Simulation summary

| Compound | Space group | Theory | Cell volume per atom [Å³ per atom] | lab value |
|---|---|---|---|---|
| anti-K2NiF4-type Ca4P2O | - | r²SCAN+rVV10 | 21.4 | - |
| defect chalcopyrite CdIn2Te4 | - | HSE06+D3 | 33.5 | volume 34.10 Å³/atom (diffraction) |
| monoclinic Zn3Te2S | #9 | r²SCAN+rVV10 | 24.9 | - |
| CaW3O9 | Cmcm | r2SCAN | 13.9 | - |
| monoclinic ZnCoSi2O6 | #15 | r²SCAN+U | 11.0 | - |
| Hf5Co | Cmcm | r2SCAN | 20.0 | - |
| Hf6Co23 | Fm-3m | r2SCAN | 12.8 | - |
| TlSe-type In0.5Ga0.5Te | #140 | r²SCAN+rVV10 | 29.8 | - |
| orthorhombic NaInSn2 | #19 | r2SCAN | 30.0 | - |
| orthorhombic RhSn3 | #64 | r2SCAN | 21.9 | - |
| monoclinic LiAlAs2O7 | #5 | r²SCAN+rVV10 | 10.7 | - |
| Ag4HfTe4 | Pbam | r2SCAN | 27.3 | - |
| orthorhombic La3Th3Si4 | #38 | r2SCAN | 26.8 | - |
| Fe3B2 | P4/mbm | r2SCAN | 8.8 | - |
| Na2Mg(SO4)2·4H2O | P21/c | r²SCAN+rVV10 | 9.6 | volume 9.98 Å³/atom (diffraction) |
| Ti3NbC | C2/m | r2SCAN | 14.9 | - |